Simulation summary

compound  space group  system  theory  result  experimental value
RuRh4Al5  No. 83  -  DFT-PBEsol  mass per unit volume 8.207 g/cm3; mean nearest-neighbour (NN) spacing 2.554 angstrom; cell length a 6.632 angstrom; cell length c 2.979 angstrom; avg. NN distance at the Ru site (8 neighbors) 2.544 angstrom  -
SnGeS2Se2  No. 164  -  PBE+D3(BJ)  mass per unit volume 5.089 g/cm3; mean nearest-neighbour (NN) spacing 2.578 angstrom; cell length a 3.634 angstrom; cell length c 11.79 angstrom; avg. NN distance at the Ge site (6 neighbors) 2.580 angstrom  -
Ba2SnTiO6  No. 225  under biaxial strain of -2% in the (001) plane  DFT-PBE  mass per unit volume 6.646 g/cm3; mean nearest-neighbour (NN) spacing 2.158 angstrom; shortest Ti–neighbor distance in the first coordination shell 1.955 angstrom; distance from titanium to the furthest atom in its first coordination sphere 2.031 angstrom; ε⊥ (normal to the (001) plane) 1.487 %  -
ZrHfO4  P-4m2  -  DFT-PBEsol  mass per unit volume 8.433 g/cm3; mean nearest-neighbour (NN) spacing 2.062 angstrom; cell length a 3.568 angstrom; cell length c 5.163 angstrom; avg. NN distance at the Hf site (4 neighbors) 2.057 angstrom  -
SnSeS  No. 164  -  PBE+D3(BJ)  mass per unit volume 5.294 g/cm3; mean nearest-neighbour (NN) spacing 2.657 angstrom; cell length a 3.754 angstrom; cell length c 11.81 angstrom; avg. NN distance at the Sn site (6 neighbors) 2.657 angstrom  a = 3.723 Å (CdI2 type (C6))
Pb3HfNb2O9  No. 65  -  DFT (LDA)  mass per unit volume 9.533 g/cm3; mean nearest-neighbour (NN) spacing 2.167 angstrom; cell length a 5.722 angstrom; unit-cell edge length b 17.06 angstrom; cell length c 4.032 angstrom; avg. NN distance at the Nb site (6 neighbors) 2.006 angstrom  -
HfSSe  No. 160  -  PBE+D3(BJ)  mass per unit volume 7.003 g/cm3; mean nearest-neighbour (NN) spacing 2.603 angstrom; cell length a 3.571 angstrom; cell length c 18.65 angstrom; avg. NN distance at the Hf site (6 neighbors) 2.626 angstrom  -
ScGa2AlO6  R3  R3 order with 50% unlike pairs  DFT-PBE  mass per unit volume 5.040 g/cm3; mean nearest-neighbour (NN) spacing 1.939 angstrom; cell length a 5.074 angstrom; cell length c 27.25 angstrom  -
Ca3GeAs  Pm-3m  -  DFT-PBE  mass per unit volume 2.667 g/cm3; mean nearest-neighbour (NN) spacing 2.980 angstrom; cell length a 5.504 angstrom; avg. NN distance at the As site (6 neighbors) 2.752 angstrom  -
In3GaN4  P63mc  -  DFT-PBEsol  mass per unit volume 6.795 g/cm3; mean nearest-neighbour (NN) spacing 2.024 angstrom; cell length a 6.892 angstrom; cell length c 5.587 angstrom; shortest Ga nearest-neighbor distance 1.942 angstrom  -
NaKNbSe2  P3m1  -  DFT-PBE  mass per unit volume 3.859 g/cm3; mean nearest-neighbour (NN) spacing 2.830 angstrom; cell length a 3.730 angstrom; cell length c 11.18 angstrom; avg. NN distance at the K site (3 neighbors) 3.173 angstrom  -
rock-salt LiCl  -  -  DFT (r2SCAN)  mass per unit volume 2.133 g/cm3; mean nearest-neighbour (NN) spacing 2.546 angstrom; cell length a 5.092 angstrom; avg. NN distance at the Li site (6 neighbors) 2.546 angstrom  density 2.1 g/cm³ (298 K), a = 5.14 Å (rock-salt, 323 K, salt in PDMS foam, dry N2, partly dehydrated, in situ XRD)
Heusler Ni2FeSi  -  -  DFT-PBE  mass per unit volume 7.412 g/cm3; mean nearest-neighbour (NN) spacing 2.447 angstrom; cell length a 5.651 angstrom; avg. NN distance at the Ni site (8 neighbors) 2.447 angstrom  a = 5.563 Å (X-ray diffraction)
Ag2PtSn  No. 216  -  DFT-PBEsol  mass per unit volume 12.74 g/cm3; mean nearest-neighbour (NN) spacing 2.820 angstrom; cell length a 6.511 angstrom; avg. NN distance at the Pt site (8 neighbors) 2.820 angstrom  -
K2Be2AsBi  No. 187  -  DFT-PBEsol  mass per unit volume 4.105 g/cm3; mean nearest-neighbour (NN) spacing 2.736 angstrom; cell length a 4.103 angstrom; cell length c 10.54 angstrom; avg. NN distance at the Bi site (3 neighbors) 2.369 angstrom  -
Ti4CrFe2Ir  No. 160  -  DFT-PBE  mass per unit volume 8.307 g/cm3; mean nearest-neighbour (NN) spacing 2.545 angstrom; cell length a 4.265 angstrom; cell length c 20.83 angstrom; avg. NN distance at the Ir site (14 neighbors) 2.803 angstrom  -